Computed values

Task: estimate the PBEsol result for Sc2YAlN4 (Cm).
Answer: bulk modulus B0 184 GPa

Task: estimate the HSE06 result for Bi1 Li2 Nb1 O6 (No. 148).
Answer: theoretical electronic band gap 2.51 eV

Q: What does PBEsol give for Ge1 N8 Si3 Sn2 (No. 6) (-3% (001) biaxial strain)?
A: The conduction-band effective mass is 0.34 m_0.

Q: What does LDA give for a 2D sheet of Bi2 Te4 Zn1 (in-plane εxx = εyy = +3.6%)?
A: The theoretical minimum direct band gap is 0.898 eV.

Q: What does WC give for Cu3 Ni3 Sn2 (No. 160) (at 1.5 GPa)?
A: The volume is 13.2 Å^3/atom.

Task: estimate the MACE-MPA-0 (machine-learned potential) result for Ba2 Cu3 La1 O7 (No. 47).
Answer: volume 14.3 Å^3/atom

Q: What does PBE+D3(BJ) give for HfTiPtSe6 (P3m1) (+4.5% biaxial strain in the (0001) plane, other dimensions held)?
A: The mean distance to the closest neighbouring atom is 2.619 Å, the distance from platinum to the closest atom in its first coordination shell is 2.540 Å and the longest Pt bond length in the first coordination shell is 2.542 Å.

Task: estimate the PBEsol result for zinc blende AlAs (No. 216) (+2.25% [110]/[001] shear strain).
Answer: static dielectric constant 11.6
When unstrained AlAs (F-43m) is measured, the static permittivity is 10.06 (300 K).

Q: What does revTPSS give for O6 Pb1 Sr1 Ti2 (No. 123) (at 5 GPa)?
A: The theoretical electronic band gap is 1.54 eV.
In the lab, Pb0.5Sr0.5TiO3 (alloy) shows an optical gap of 3.55 eV (film).

Q: What does PET-OMat-S (machine-learned potential) give for As1 Cl1 Cu1 Sc1 (No. 160) (remark: doubtful: it includes the strain energy of another functional's geometry)?
A: The ΔHf is -0.76 eV per atom.

Q: What does LDA give for S3 Te1 Zr2 (No. 31) (-1% (010) biaxial strain) (remark: doubtful)?
A: The density of states N(E) averaged over approximately EF ± 0.4 eV is 0.408 states/eV per atom.

Task: estimate the MACE-MPA-0 (machine-learned potential) result for O2 Sn1 (No. 180).
Answer: volume 23.0 Å^3/atom
When O2 Sn1 (P42/mnm) is measured, the volume is 11.97 Å³/atom (diffraction).

Task: estimate the PBE+D3(BJ) result for Al4 S1 Se2 Te1 (No. 156) (+0.75% [1-100]/[11-20] shear strain).
Answer: mean distance to the closest neighbouring atom 2.470 Å, distance from sulfur to the closest atom in its first coordination shell 2.375 Å and longest S bond length in the first coordination shell 2.382 Å

Q: What does PBE give for a 2D sheet of Re2 S3 Se3 W1 (in-plane εxx = εyy = +2%)?
A: The E_strained − E_unstrained is 9.647 meV/atom and the mean in-plane 2D stress (positive = tensile) is 2.450 N/m.

Task: estimate the PBEsol result for westerveldite (FeAs) (+0.75% (100) biaxial strain).
Answer: volume 13.0 Å^3/atom
As measured, unstrained FeAs (Pnma) has a volume of 13.82 Å³/atom (diffraction).

Task: estimate the optB88-vdW result for Cu7 In1 O4 (No. 12) (+1.2% (001) biaxial strain) (remark: doubtful).
Answer: conduction-band effective mass 0.32 m_0

Task: estimate the r2SCAN result for Ba3 Hf2 O9 Sn1 (No. 123).
Answer: harmonic average of the effective mass of holes over crystal directions 1.354 m_0, G_Hill 106.7 GPa, isotropic Young's modulus in the Voigt–Reuss–Hill (VRH) scheme 264.0 GPa, C11 322.4 GPa and C12 87.20 GPa

Q: What does PBE give for fcc Pd?
A: The volume is 15.3 Å^3/atom.
Experimentally, Pd (Fm-3m) has a volume of 14.75 Å³/atom (diffraction).

Task: estimate the LDA result for CuScI3Br (Cm).
Answer: volume 29.8 Å^3/atom

Q: What does PBE give for Al1 In1 Li2 Te4 (No. 82)?
A: The theoretical electronic band gap is 1.83 eV.

Task: estimate the PBE result for Al3 Ca1 Cr1 Zn6 (No. 194).
Answer: largest atomic spin magnetic moment 2.630 Bohr magnetons

Task: estimate the LDA result for NaCl-type ErSb.
Answer: magnetization M 1.32 μB/atom

Task: estimate the PBEsol result for As4 Mo4 P1 W1 (No. 8).
Answer: distance from phosphorus to the closest atom in its first coordination shell 2.451 Å and longest P bond length in the first coordination shell 2.467 Å

Q: What does vdW-DF2 give for Cd1 O2 Zn1 (No. 156) (remark: doubtful)?
A: The C44 is 23.95 GPa, the ν (Hill average) is 0.370, the polycrystalline P-wave velocity is 4.979 km/s, the shear sound speed (polycrystalline) is 2.260 km/s and the Debye temperature (elastic) is 303.9 K.

Task: estimate the PBEsol result for Cu2 Ni1 Pb1 S4 (No. 82).
Answer: C33 83.48 GPa, C44 18.90 GPa, ν (Hill average) 0.410, polycrystalline P-wave velocity 4.188 km/s, shear sound speed (polycrystalline) 1.638 km/s and Debye temperature (elastic) 205.8 K

Task: estimate the TPSS result for Ga1 Ge2 Sb1 Te5 (No. 156) (-1% (0001) biaxial strain).
Answer: theoretical electronic band gap 0.00 eV

Task: estimate the PBE result for Ge5 Si4 Sn1 (No. 160).
Answer: unit-cell parameter a 4.041 Å, unit-cell edge length c 49.74 Å, theoretical density 4.207 g cm⁻³, mean distance to the closest neighbouring atom 2.450 Å, distance from tin to the closest atom in its first coordination shell 2.572 Å and longest Sn bond length in the first coordination shell 2.616 Å

Q: What does PET-OMat-S (machine-learned potential) give for a 2D sheet of S2 W1 (in-plane εxx = εyy = -0.8%)?
A: The E_strained − E_unstrained is 1.956 meV/atom and the mean in-plane 2D stress (positive = tensile) is -1.353 N/m.

Task: estimate the PBEsol result for Mg7 Pb1 Se6 Te2 (No. 38) (+2.4% uniaxial deformation along [001]).
Answer: volume 29.3 Å^3/atom

Task: estimate the MACE-MPA-0 (machine-learned potential) result for Mg1 O4 Si1 Zn1 (No. 74).
Answer: frequency of the lowest Γ-point optical mode (negative values denote imaginary frequencies) 89.13 cm⁻¹

Task: estimate the PBE result for B5 Cr2 Ti2 W1 (No. 166).
Answer: magnetization M 0.02 μB/atom

Task: estimate the PBEsol result for Ga1 In3 N4 (No. 156).
Answer: unit-cell parameter a 3.448 Å, unit-cell edge length c 11.24 Å, theoretical density 6.747 g cm⁻³, mean distance to the closest neighbouring atom 2.072 Å, distance from gallium to the closest atom in its first coordination shell 1.929 Å and longest Ga bond length in the first coordination shell 2.066 Å